{"formula": "1T-SnSSe", "case": "+0.75% biaxial strain in the (0001) plane", "xc": "PBE+D3(BJ)", "V/N [Å^3/atom]": 24}
{"formula": "monoclinic CrNbTe4 (chromium niobium telluride)", "sg": "P2/m", "xc": "rev-vdW-DF2", "V/N [Å^3/atom]": 26}
{"formula": "monoclinic NbWMoS6 (niobium tungsten molybdenum sulfide)", "sg": "Cm", "case": "+2% biaxial strain in the (100) plane, other dimensions held", "xc": "PBE+D3(BJ)", "avg. NN distance rNN [Å]": 2.417, "shortest center-to-vertex distance in the W coordination polyhedron [Å]": 2.400, "maximum first-shell bond length around tungsten [Å]": 2.429}
{"formula": "trigonal SnSi7C8", "sg": "P3m1", "case": "+6.75% shear strain between [11-20] and [0001]", "xc": "HSE06@PBE", "calculated minimum direct energy gap [eV]": 3.237}
{"formula": "tetragonal Cd3Cu3P4 (cadmium copper phosphide)", "sg": "P-42m", "xc": "DFT-LDA", "V/N [Å^3/atom]": 18}
{"formula": "orthorhombic WMoSiN", "sg": "Pmm2", "xc": "GGA-PBE", "ΔHf [eV/atom]": -0.1}
{"formula": "trigonal Mo2S3Se", "sg": "P3m1", "case": "-3% uniaxial strain along [1-100]", "xc": "HSEsol", "calculated minimum direct energy gap [eV]": 2.049}
{"formula": "trigonal Co3Ni4Ge4 (cobalt nickel germanide)", "sg": "P3m1", "case": "+1% biaxial strain in the (11-20) plane", "xc": "AM05", "density of states within about 0.4 eV of the Fermi energy [states/eV per atom]": 0.847}
{"formula": "α-MoSi2", "sg": "I4/mmm", "case": "-0.75% biaxial strain in the (110) plane", "xc": "r2SCAN meta-GGA", "density of states within about 0.2 eV of the Fermi energy [states/eV per atom]": 0.070}
{"formula": "Ni3Sn4", "sg": "C2/m", "case": "-1% biaxial strain in the (100) plane", "xc": "DFT-LDA", "V/N [Å^3/atom]": 17, "observed": "unstrained Ni3Sn4 (C2/m): volume 17.86 Å³/atom (diffraction)"}
{"formula": "cubic PtTe2 (platinum telluride)", "sg": "Fd-3m", "case": "on the lattice of SnTe2", "xc": "DFT-LDA", "avg. NN distance rNN [Å]": 2.674, "⟨d⟩ from the Pt site to its 6 NNs [Å]": 2.674}
{"formula": "cubic Ta-Cd compound TaCd3", "sg": "Pm-3m", "case": "+1% biaxial strain in the (001) plane", "xc": "GGA-PBE", "V/N [Å^3/atom]": 20}
{"formula": "SnZr2GeO8", "sg": "P-4m2", "xc": "GGA-PBE", "remark": "doubtful: it includes the strain energy of another functional's geometry", "ΔHf [eV/atom]": -2.3}
{"formula": "SbNbBi2I2", "sg": "P-6m2", "xc": "GGA-PBE", "density of states within about 0.2 eV of the Fermi energy [states/eV per atom]": 0.714}
{"formula": "hexagonal CaZnO2 (calcium zinc oxide)", "sg": "P-6m2", "xc": "GGA-PBE", "ΔHf [eV/atom]": -2.0}
{"formula": "orthorhombic Pb-Sn compound Pb3Sn5", "sg": "C222", "xc": "r2SCAN meta-GGA", "V/N [Å^3/atom]": 29}
{"formula": "Sr2TiRuO6", "sg": "P4/mmm", "case": "at 2 GPa", "xc": "GGA-PBE", "remark": "doubtful", "net magnetic moment μ [μ_B/atom]": 0.0}
{"formula": "Cd2Hg2S3Se", "sg": "P3m1", "case": "-2% biaxial strain in the (10-10) plane", "xc": "GGA-PBE", "remark": "without LO-TO splitting", "highest optical phonon frequency at Γ [cm⁻¹]": 278}
{"formula": "zincblende AlN", "case": "-1.6% biaxial strain in the (110) plane", "xc": "PBE+D3", "E_strained − E_unstrained [meV atom⁻¹]": 7.744, "half-trace of the in-plane stress tensor (compression negative) [GPa]": -7.517}
{"formula": "BaSrTi2O6", "sg": "Cm", "case": "+2% biaxial strain in the (001) plane", "xc": "GLLB-SC", "calculated Eg [eV]": 4.3, "observed": "Ba0.5Sr0.5TiO3 (alloy, Pm-3m): optical gap 3.2 eV (film, spin-coated at 8000 rpm on Si(100), annealed 850 C, reflectance Tauc plot)"}
{"formula": "tetragonal SiGa", "sg": "I-4m2", "xc": "GGA-PBE", "ΔHf [eV/atom]": 0.3}
{"formula": "monoclinic CdSnO3 (cadmium tin oxide)", "sg": "C2/m", "case": "-2.4% biaxial strain in the (100) plane, other dimensions held", "xc": "DFT-LDA", "electron effective mass m* [m0]": 0.18}
{"formula": "L11 PtCu", "sg": "R-3m", "xc": "GGA-PBEsol", "density of states within about 0.2 eV of the Fermi energy [states/eV per atom]": 0.424, "average Fermi velocity [10⁵ m/s]": 7.485}
{"formula": "monoclinic WGeSiO6", "sg": "P2", "xc": "GGA-PBE", "V/N [Å^3/atom]": 16}
{"formula": "hexagonal AuScO2 (gold scandium oxide)", "sg": "P63/mmc", "case": "+1.5% biaxial strain in the (0001) plane", "xc": "GLLB-SC", "hole eff. mass (directional harmonic avg.) [m0]": 0.834}
{"formula": "CrFeHgZn", "sg": "P4mm", "xc": "GGA-PBEsol", "remark": "not the ground state", "net magnetic moment μ [μ_B/atom]": 1.4}
{"formula": "Sr2N", "sg": "R-3m", "case": "+0.5% uniaxial strain along [0001]", "xc": "PET-OMAD-S (machine-learned potential)", "E_strained − E_unstrained [meV atom⁻¹]": 0.035, "applied uniaxial stress (σ > 0 for tension) [GPa]": 0.088}
{"formula": "WO3", "sg": "Pm-3m", "case": "+0.8% biaxial strain in the (110) plane", "xc": "WC", "calculated minimum direct energy gap [eV]": 1.492, "observed": "unstrained WO3 (P21/c): smallest direct gap 3.5 eV (direct optical gap, photoelectrochemical)"}
{"formula": "rhombohedral GeBiGaS4", "sg": "R3m", "case": "on the lattice of GeBiSbS4", "xc": "rev-vdW-DF2", "remark": "doubtful", "density of states within about 0.2 eV of the Fermi energy [states/eV per atom]": 0.102}
{"formula": "orthorhombic Lu-Fe-Co-Al compound LuFeCo4Al7", "sg": "Imm2", "xc": "GGA-PBE", "highest spin moment of any atom [μ_B]": 2.210}
{"formula": "hcp Ru", "sg": "P63/mmc", "case": "at 4 GPa", "xc": "GGA-PBEsol", "lattice parameter along the a axis [Å]": 2.682, "lattice parameter c [Å]": 4.228, "theoretical density [g/cc]": 12.75, "avg. NN distance rNN [Å]": 2.620, "shortest center-to-vertex distance in the Ru coordination polyhedron [Å]": 2.620, "maximum first-shell bond length around ruthenium [Å]": 2.682, "observed": "Ru (cph, P63/mmc) at ambient pressure: density 12.45 g/cm³ (293 K); Ru (hcp, P63/mmc) at ambient pressure: a = 2.706, c = 4.282 Å (293 K)"}
{"formula": "rhombohedral Al4P3As", "sg": "R3m", "case": "-0.5% uniaxial strain along [11-20]", "xc": "GGA-PBEsol", "V/N [Å^3/atom]": 21}